At the PET-OMAD-S (machine-learned potential) level, NbZr₂CN₂ [I4mm, #107] (remark: without LO-TO splitting) shows a highest zone-center phonon frequency of 613 cm-1.
At the DFT (r2SCAN) level, Sn₂GeSi₅ [P4̄2m, #111] (remark: without LO-TO splitting) shows a highest zone-center phonon frequency of 439 cm-1.
According to DFT (r2SCAN), CaZrPbO5 [P-1] (-1.2% uniaxial strain along [100]) (remark: without LO-TO splitting) has a highest zone-center phonon frequency of 707 cm-1.
At the PET-OMat-S (machine-learned potential) level, Ni₇Ge [Fm3̄m, #225] (remark: without LO-TO splitting) shows a highest zone-center phonon frequency of 300 cm-1.
According to DFT (PBEsol), Ag₂SnGeBr₆ [R3, #146] (remark: without LO-TO splitting) has a highest zone-center phonon frequency of 165 cm-1.
At the r2SCAN+D3(BJ) level, MgPb₂I₆ [C2/m, #12] (remark: without LO-TO splitting) shows a highest zone-center phonon frequency of 204 cm-1.
At the DFT (PBEsol) level, CGe₇ [Pmm2, #25] (remark: without LO-TO splitting) shows a highest zone-center phonon frequency of 585 cm-1.
At the MACE-MPA-0 (machine-learned potential) level, CsSnSbBr6 [P312] (remark: without LO-TO splitting) shows a highest zone-center phonon frequency of 179 cm-1.
At the PET-OMat-S (machine-learned potential) level, ZrRuTe [F4̄3m, #216] (+2.4% uniaxial strain along [111]) (remark: without LO-TO splitting) shows a highest zone-center phonon frequency of 203 cm-1.
At the rVV10 level, Mo₃SSe₂Te₃ [P3m1, #156] (remark: without LO-TO splitting) shows a highest zone-center phonon frequency of 334 cm-1.
At the DFT (PBEsol) level, In₄PAsSb₂ [P3m1, #156] (remark: without LO-TO splitting) shows a highest zone-center phonon frequency of 298 cm-1.
According to HSE06+D3, chlorine azide [Cmc2₁, #36] (at 8 GPa) (remark: without LO-TO splitting) has a highest zone-center phonon frequency of 2382 cm-1.
At the r2SCAN+D3(BJ) level, carbon diselenide [Cmce, #64] (at 1.5 GPa) (remark: without LO-TO splitting) shows a highest zone-center phonon frequency of 1312 cm-1.
At the DFT (r2SCAN) level, zincblende zinc sulfide [F4̄3m, #216] (remark: without LO-TO splitting) shows a highest zone-center phonon frequency of 273 cm-1. Experiment gives it a highest zone-centre phonon of 278 cm⁻¹ (at 16 K, by Raman scattering).
At the PET-OMat-S (machine-learned potential) level, Ti₆N [P3̄1m, #162] (+0.5% biaxial strain in the (0001) plane) (remark: without LO-TO splitting) shows a highest zone-center phonon frequency of 539 cm-1.
At the DFT (r2SCAN) level, L12 Pt3Ag [Pm-3m] (+2.4% biaxial strain in the (001) plane) (remark: without LO-TO splitting) shows a highest zone-center phonon frequency of 197 cm-1.